Calculated properties

According to AM05, Rh2MgBaN2 [P4/mmm, #123] has a density of states within about 0.2 eV of the Fermi level of 0.395 states/eV per atom. At the r²SCAN level, Al3CuLa2 [Cm, #8] shows a density of 5.153 g/cm³, a mean distance to the nearest neighbour of 2.803 Å, a lattice constant a of 10.69 Å, a lattice constant b of 4.666 Å, a lattice constant c of 7.515 Å and a β of the conventional cell of 133.5 °. At the PBEsol level, TiLaAs [P4/nmm, #129] shows an elastic constant C33 of 99.23 GPa, an elastic constant C44 of 19.61 GPa, a Drude plasma energy (mean over directions) of 2.810 eV, a Drude plasma energy (in the basal plane) of 3.143 eV, a Drude plasma energy (along c) of 1.984 eV and a resistivity times mean free path, ρλ (mean over directions) of 20.50 10⁻¹⁶ Ω m². At the MS-PBEl level, Cs2KIrBr6 [Fm-3m] shows a volume of 38.1 Å³ per atom. At the r²SCAN level, InRh2Fe [R-3m, #166] (biaxially strained by +2% in the (0001) plane) (remark: not the ground state) shows a volume of 15.3 Å³ per atom. At the r²SCAN level, Sc2Ge2Te7 [C2/m, #12] shows a volume of 35.0 Å³ per atom. At the LDA level, Ca2YS3 [P-3m1] shows a formation energy of -2.34 eV per atom. At the r²SCAN+SOC level, VZrC [I-42d, #122] shows a density of states within about 0.4 eV of the Fermi level of 0.587 states/eV per atom. At the PBEsol+U+D4 level, BaZnOS [P63mc] shows a volume of 20.5 Å³ per atom. Measurements on BaZnOS (Cmcm) find a volume of 19.47 Å³/atom (240 K, diffraction). At the r²SCAN level, PbHg2ZnTeS3 [Pmm2] shows a volume of 28.6 Å³ per atom. At the LDA level, AlMnF5 [Immm, #71] (+2.4% (100) biaxial strain, out-of-plane dimension fixed) shows a largest spin moment on one atom of 4.571 μB. As measured, unstrained AlMnF5 (phase not stated) has an ordered moment of 4.05 μB (for Mn, 1.2 K). At the LDA level, beta-Ga2O3 [C2/m] (-1% biaxial strain in the (001) plane) shows a calculated smallest direct gap of 2.395 eV. In experiments on unstrained Ga2O3 (β, C2/m), the smallest direct gap is 4.9 eV (ARPES). According to PET-OMAD-S (machine-learned potential), SnAg2BeTe4 [I-42m, #121] has a shear modulus (Hill average) of 14.87 GPa, a Young's modulus (Hill average) of 40.37 GPa, an elastic constant C11 of 58.29 GPa, an elastic constant C12 of 40.40 GPa, an elastic constant C13 of 41.15 GPa and an elastic constant C33 of 63.05 GPa. According to r²SCAN, ordered IrIn0.5Ga0.5 [P4/mmm, #123] has a volume of 15.3 Å³ per atom. At the PET-MAD-S 1.6 (machine-learned potential) level, NbWRhAl [P4mm] shows a bulk modulus of 195 GPa. At the PBEsol level, GaAg2NaCl6 [R3, #146] shows a static dielectric constant of 10.2.